When Sc₄O₃S₃ in P2/m (under an applied pressure of 4 GPa) is calculated with r²SCAN, the computed lowest direct band-gap energy E_dir is 0.363 eV.

When ε-indium monoselenide (-1.6% isotropic strain within the (0001) plane) is calculated with RPBE+D3, the strain energy per atom is 3.684 meV/atom and the mean in-plane normal stress in the tension-positive convention is -1.213 GPa.

When ZrNbN₂ in P6̄m2 is calculated with r²SCAN, the density of states within about 0.2 eV of the Fermi energy is 0.377 states/eV per atom and the mean Fermi velocity ⟨v_F⟩ is 4.265 10⁵ m/s.

We ran PBE+U on cubic perovskite CaVO₃ (under an applied pressure of 6 GPa) and found that its density of states within about 0.2 eV of the Fermi energy is 0.259 states/eV per atom and its spin polarisation of the electronic states near the Fermi level is 100 %.

We ran PBE+D3 on Cu8O2SeS in F-43m (-3% biaxial strain in the (001) plane) and found that its computed lowest direct band-gap energy E_dir is 0.905 eV.

Experimentally, Li2CO3 (C2/c) has a volume of 9.73 Å³/atom (diffraction). When lithium carbonate in C2/m is calculated with PBE, the volume per atom is 9.4 Å^3/atom.

When Sr₂RuNbO₆ in I4/m (-1% isotropic strain within the (001) plane) is calculated with PBEsol, the net magnetization is 0.10 Bohr magnetons per atom.

When Ru2NbN2 in R3m is calculated with LDA (remark: doubtful: the cell's symmetry or starting geometry may have kept it from a lower structure), the density of states within about 0.2 eV of the Fermi energy is 0.616 states/eV per atom.

When BaSrZr₂O₆ in Pmm2 (under uniaxial strain of -1% in the [010] direction) is calculated with r²SCAN (remark: doubtful), the hole conductivity effective mass (directional harmonic mean) is 1.402 m_e.

When TiCu in P6̄m2 is calculated with PBE, the density of states within about 0.2 eV of the Fermi energy is 1.175 states/eV per atom and the mean Fermi velocity ⟨v_F⟩ is 2.731 10⁵ m/s.

We ran SevenNet-0 (machine-learned potential) on HfTi2Nb3N6 in C2/m and found that its E_f is -1.39 eV per atom.

We ran MS2 on M'-yttrium tantalate in P2/c (under an applied pressure of 5 GPa) and found that its CBM effective mass is 1.77 m_e.